First-principles data

Crystal & Symmetry & System & experimental value & Functional & Volume [Å³ per atom] \\
\hline
SrCuSF & P4/nmm & -2.4% uniaxial strain along [001] & unstrained SrCuSF (P4/nmm): volume = 16.94 Å³/atom (diffraction) & DFT (PBEsol) & 16 \\
rock-salt SnTe & Fm-3m & - & volume = 31.45 Å³/atom (diffraction) & vdW-DF-cx & 31 \\
PdY8 & P-62m & under biaxial strain of -2.4% in the (0001) plane & - & MACE-MPA-0 (machine-learned potential) & 29 \\
Co7Ag & P-6m2 & - & - & DFT (r2SCAN) & 12 \\